Simulation summary

r²SCAN gives Ga5RhSr (space group P4/mmm) a calculated E_gap of 0.00 eV.
HSE predicts that Mn2IrTe6 (space group P-31m) has a calculated E_gap of 0.00 eV.
r²SCAN gives Pd7P (space group Aea2) a calculated E_gap of 0.00 eV.
HSE predicts that BiO8S2Tl (space group R-3) has a calculated E_gap of 5.54 eV.
HSE gives C6H4B2Cl6N2Se (space group C2/c) a calculated E_gap of 2.61 eV.
GW (G0W0 from r²SCAN) predicts that Cs2TlFeF6 (space group Fm-3m) has a calculated E_gap of 5.24 eV.
HSE gives Mg5P4Sr (space group P-3m1) a calculated E_gap of 1.90 eV.
HSE gives manganese titanate (MnTiO3) (space group R-3c) a calculated E_gap of 3.22 eV.
HSE gives BaZrS3 (space group P63/mmc) a calculated E_gap of 0.61 eV. Experimentally, BaZrS3 (Pnma) has a band gap of 1.92 eV (single crystal, 295 K, band-to-band photoluminescence).
r²SCAN+rVV10 predicts that AuIRb2 (space group R-3m) has a calculated E_gap of 3.27 eV.
HSE predicts that Ca2Pt2Si (space group C2/c) has a calculated E_gap of 0.00 eV.
HSE gives KUBr5 (space group C2/c) a calculated E_gap of 3.21 eV.